First-principles data

Ba4CoCuAg2N2 (space group I4/mmm, #139); hybrid DFT (HSE06); atomic volume: 24.6 Å³ per atom
TaNb2Pt3 (space group P4/mmm, #123); MACE-MPA-0 (machine-learned potential); elastic stiffness constant C44: 129.4 GPa; Voigt-Reuss-Hill Poisson ratio ν_VRH: 0.307; polycrystalline P-wave velocity: 4.967 km s⁻¹; shear sound speed (polycrystalline): 2.622 km s⁻¹; ΘD (elastic): 343.2 K
Ba2NbS2Se2 (space group I4/mmm); hybrid DFT (HSE06); lowest zone-centre optic mode frequency (negative when imaginary): 60.02 cm^-1
fluorite-type FeSi2, +1.2% biaxial strain in the (001) plane; hybrid DFT (HSE06); lowest zone-centre optic mode frequency (negative when imaginary): 268.1 cm^-1
In4NSbAs2 (space group Pm); vdW-DF-cx; ΔHf: -0.02 eV/atom
BaTiS3 (space group R-3c, #167), on the lattice of BaHfS3; DFT-PBEsol (remark: doubtful: the gap is so narrow that the bands may be crossed or inverted); computed band gap: 0.12 eV; vs measured: unstrained BaTiS3 (quasi-1D hexagonal, P63cm): band gap = 0.28 eV (optical absorption)
Ni4Mg3In5 (space group P-43m, #215); DFT-PBEsol; electronic density of states near the Fermi level (within about 0.4 eV): 0.525 states/eV per atom
W2S3Se (space group Imm2, #44), on the lattice of Sn2S3Se; mBEEF; electronic density of states near the Fermi level (within about 0.4 eV): 0.549 states/eV per atom
ZnCdO2 (space group P-6m2, #187); OFR2; computed band gap: 0.00 eV
LaSeO (space group I4/mmm, #139); DFT (r2SCAN); ρ: 5.804 g/cm3; mean distance to the closest neighbouring atom: 2.388 angstrom; lattice parameter along the a axis: 4.123 angstrom; cell length c: 15.74 angstrom; mean first-shell distance at the Se site: 2.366 angstrom
Ag2Ga2S3Te (space group C2, #5); DFT (r2SCAN); atomic volume: 23.5 Å³ per atom
GaAl4N5 (space group I4/m, #87); r²SCAN+D4; ΔHf: -1.32 eV/atom
scheelite-type CaMoO4 (space group I4_1/a, #88), +0.5% biaxial strain in the (110) plane; DFT-PBEsol; computed band gap: 3.36 eV; vs measured: unstrained CaMoO4 (I41/a): band gap = 4.76 eV (single crystal, optical absorption edge)
AgCu2Sn (space group Ama2, #40); DFT (r2SCAN); bulk resistivity at room temperature: 10.7 micro-ohm cm
IrCo (space group Fddd); hybrid DFT (HSE06); net magnetic moment μ: 1.04 Bohr magnetons per atom
anti-CdI2-type Ti2O; DFT-PBEsol; bulk modulus K: 197 GPa